Simulation summary

| formula | space group | case | functional | remark | result | measured |
|---|---|---|---|---|---|---|
| (001)-oriented tetragonal AgLi surface | I4₁/amd | slab thickness = 9.1 Å | PBE | - | calculated band gap 0.00 eV | - |
| (112̄0)-oriented rhombohedral LuORbS surface | R3m | slab thickness = 3.7 Å | PBEsol | - | CBM depth below vacuum 1.60 eV | - |
| boron monophosphide (BP) | - | (110) film, roughly 11 angstroms thick | PBE | - | calculated minimum direct band gap 1.103 eV | - |
| orthorhombic AsBiGa₂ | C222 | neutral bismuth monovacancy, (110) biaxial strain ε = -1.5% (indexed on the ordered crystal's axes), 32 atoms per cell | PBE | - | mean outward displacement of first-shell atoms from the defect site -0.535 Å; largest displacement of a host atom 0.760 Å | - |
| ilmenite-type sodium metaniobate | R3̄ | - | MACE-MPA-0 (machine-learned potential) | - | V/N 13.5 Å^3/atom | volume 12.83 Å³/atom (diffraction) |
| titanium(IV) oxide(B) | - | (100) face, slab thickness = 11.8 Å | PET-OMat-S (machine-learned potential) | - | surface formation energy 0.69 J m⁻² | TiO2 (rutile, P42/mnm): mean surface energy 2.2 J/m² (calorimetry) |
| cubic elemental rhodium (Rh) | Fm3̄m | (111) face, slab thickness = 15.3 Å | PBEsol | - | mean nearest-neighbour distance 2.651 Å; film thickness measured between the outermost atomic centers 13.01 Å; minimum atomic pair distance r_min 2.641 Å | - |
| Ca3PbF8 | P4/mmm | neutral F interstitial, 24-atom cell, from the pure elements | AM05 | doubtful: it includes the strain energy of another functional's geometry | defect formation enthalpy ΔHf -0.24 eV | - |
| tetragonal CaO₆SrTi₂ | I4̄2m | - | PET-OMAD-S (machine-learned potential) | - | V/N 11.4 Å^3/atom | - |
| (112̄0)-oriented rhombohedral CNTi₂ surface | R3̄m | slab thickness = 6.1 Å | PBE | - | work function 3.68 eV | - |
| trigonal Al₄InN₆Sc | P3m1 | neutral scandium on the aluminum site (site 3 of 4), 36-atom simulation cell, with respect to the elemental phases | MACE-MPA-0 (machine-learned potential) | - | defect formation enthalpy ΔHf -0.26 eV | - |
| Li2TaNbO6 | R3 | neutral Li vacancy (site 2 of 2), 40-atom cell | PBEsol | - | net spin magnetization integrated over the cell 0.998 μ_B; largest local magnetic moment (spin contribution) 0.057 μ_B | - |